Crystal, Space group, Case, Functional, Remark, Result, measured
GaAlSb2, #160, -, HSE06@PBE, -, calculated band-gap energy 0.63 eV, -
CrSb2, #43, -, LAK, -, average DOS within approximately ±0.4 eV of the Fermi level 0.246 states/eV per atom; maximum atom-resolved spin moment 3.157 μ_B, "CrSb2 (phase not stated): ordered moment 1.94 μB (for Cr, 4 K, neutron diffraction)"
β-Ga2O3, #12, -, MACE-MPA-0+D3(BJ) (machine-learned potential), -, volume 10.7 A^3/atom, "volume 10.44 Å³/atom (273 K, diffraction)"
CuPt-ordered GaAlAs2, #160, uniaxial [1-100] strain of -3%, PBE, -, volume 23.4 A^3/atom, -
Ga4N3Sb, #156, -, rev-vdW-DF2, -, calculated band-gap energy 0.00 eV, -
Sc2YGaSiO8, #8, -, MACE-MPA-0 (machine-learned potential), -, lowest optical phonon frequency at Γ (imaginary shown as negative) -222.1 1/cm, -
BaSrHf2O6, P4/mmm, -0.8% uniaxial strain along [100], AM05, -, volume 14.0 A^3/atom, -
LaTeF, #129, -, PBEsol, without LO-TO splitting, maximum zone-center phonon frequency (no LO-TO splitting) 262 1/cm, -
In5GaAl2As6Sb2, Pm, -, r2SCAN, -, formation energy from the elements -0.35 eV atom⁻¹, -
LaScSi2O7, #5, "(010) biaxial strain, ε = +1.6%", PBEsol, -, electron effective mass m* 2.19 m_e, -
YSc2GaN4, #123, -, PBE, -, lowest optical phonon frequency at Γ (imaginary shown as negative) -165.2 1/cm, -
Li2PtC2, P-3m1, -0.5% uniaxial strain along [11-20], LAK, -, volume 13.9 A^3/atom, -
Y2TaNbO8, #3, constrained to the Sc2TaNbO8 lattice, PBEsol, -, calculated band-gap energy 3.59 eV, -
GeLaYO4, #107, -, PBE, -, mass per unit volume 5.599 g/cm³; nearest-neighbor distance averaged over all atoms 2.145 Å; lattice parameter a 3.580 Å; c-axis lattice parameter 16.86 Å; average Ge-site bond length (6 nearest neighbors) 2.425 Å, -
In2GaAl3P6, Cm, -, GFN1-xTB (tight binding), without LO-TO splitting, maximum zone-center phonon frequency (no LO-TO splitting) 400 1/cm, -
InSb, -, "+2% strain along the [001] axis, no transverse cell relaxation", optB88-vdW, without LO-TO splitting, maximum zone-center phonon frequency (no LO-TO splitting) 167 1/cm, unstrained InSb (F-43m): highest zone-centre phonon 184.8 cm⁻¹